Calculated properties

intermetallic RhAl8 [I4/mmm, no. 139]; GGA-PBEsol; DOS within ~0.2 eV of E_F 0.478 states/eV per atom
scandium hafnium zirconium nitride (Sc3Hf2ZrN6) [C2/m, no. 12]; r²SCAN; DOS within ~0.4 eV of E_F 0.223 states/eV per atom
intermetallic Sr2InSn [Fm-3m, no. 225], (1 1 0) surface plane, 11.3 Å thick film; r²SCAN; electron work function 3.0 eV
YNi11Si [C2/m], neutral Si-on-Ni antisite (next to 8 Ni and 2 Si), 26-atom cell; HSEsol; DOS within ~0.4 eV of E_F 0.268 states/eV per atom; spin polarisation of the electronic states near the Fermi level -4.70 %; M_tot per cell 13.2 μB; highest spin magnetic moment among all atomic sites 1.021 μB
L12 Ag3In, Ru_Ag, on 1 of 24 sublattice sites; r2SCAN-L (remark: doubtful); energy of substitution 0.9 eV
Ti8C3N5 [P-1, no. 2], N_C^{0} (site 2 of 2), supercell size: 32 atoms; HSE; DOS within ~0.4 eV of E_F 0.282 states/eV per atom
yttrium scandium rhodium telluride (YSc3Rh4Te4) [P-43m, no. 215]; GGA-PBEsol; heat of formation -1.1 eV per atom
intermetallic V3Ru4Ni [I4/mmm, no. 139], (1 0 0) surface plane, 4.2 Å thick film; GGA-PBEsol; surface energy σ 2.7 J/m^2
intermetallic NiAuAgIn2 [P3m1, no. 156], Va_In^{0} (next to 3 Ag, 3 Au, 3 In and 2 Ni), supercell size: 30 atoms; N12; DOS within ~0.4 eV of E_F 0.489 states/eV per atom
intermetallic Hf3ZrPd2 [P4mm, no. 99], Zr_Hf^{0} (next to 9 Hf and 5 Pd), supercell size: 24 atoms; WC; DOS within ~0.4 eV of E_F 0.692 states/eV per atom
MnFe4CoNi2 [P2/m], neutral Fe vacancy (next to 2 Co, 4 Fe, 2 Mn and 4 Ni), 32-atom cell; HSE; DOS within ~0.4 eV of E_F 0.348 states/eV per atom; spin polarisation of the electronic states near the Fermi level -38.24 %; M_tot per cell 72.03 μB; highest spin magnetic moment among all atomic sites 3.688 μB
A-type La2O3; r²SCAN; volume per atom 16 Å³ per atom; vs measured: La2O3 (Ia-3): volume = 18.62 Å³/atom (diffraction)
SrCaCr2O8 [I-4m2], (100) surface, 7.4 Å film; HSEsol; E_vac − E_VBM 8.4 eV
alpha-Cr5Al8 [R3m, no. 160], Sn_Al (next to 9 Al and 3 Cr), on 1 of 16 sublattice sites; AM05; DOS within ~0.4 eV of E_F 0.804 states/eV per atom; spin polarisation of the electronic states near the Fermi level -3.87 %; M_tot per cell 3.985 μB; highest spin magnetic moment among all atomic sites 0.843 μB
tantalum cobalt nickel silicide (TaCoNiSi3) [R3m, no. 160]; r²SCAN (remark: doubtful: the gap is so narrow that the bands may be crossed or inverted); calculated E_g (direct) 1.020 eV
ytterbium tin germanide (Yb2SnGe2) [P4/mbm, no. 127], Si_Ge, on 1 of 12 sublattice sites; r²SCAN; lattice constant a 7.335 Å; c 4.281 Å; average distance from the dopant site to its nearest neighbor 2.429 Å; relative change in volume per atom -0.461 %
intermetallic WPd2Au2 [Cm, no. 8]; GGA-PBEsol; DOS within ~0.4 eV of E_F 0.578 states/eV per atom; enthalpy of mixing ΔH_mix from the I4/m end members WPd4 and WAu4 -105.2 meV/atom
intermetallic InAlBi2 [I-42d, no. 122], (1 1 0) surface plane, 4.6 Å thick film; HSE; electron affinity 3.5 eV
Nb4InC2Se [P-6m2, no. 187]; LAK; DOS within ~0.4 eV of E_F 0.418 states/eV per atom
hafnium tantalum silicide (Hf2TaSi2), thin (100)-oriented layer, ca. 14 Å thick, in the ordered crystal's own setting, outermost Hf sites occupied by Nb; HSE; calculated energy band gap 0.0 eV
zinc indium fluoride (ZnInF6) [R-3, no. 148], (11-20) surface plane, 5.3 Å thick film; HSE (remark: doubtful: it includes the strain energy of another functional's geometry); surface energy σ 0.4 J/m^2
copper platinum cobalt oxide (Cu3PtCo4O8) [R-3m, no. 166]; r²SCAN; volume per atom 10 Å³ per atom
post-perovskite CaRuO3; r²SCAN; RI at 193 nm 1.964; k at 193 nm 1.417
intermetallic Mg6AgAl [I4/mmm, no. 139]; EAM (force field) (remark: doubtful: it relaxed to a cell whose proportions differ from the given one's by over 8%); wavenumber of the lowest-lying optical phonon at the Brillouin zone centre (negative if imaginary) 89.75 cm^-1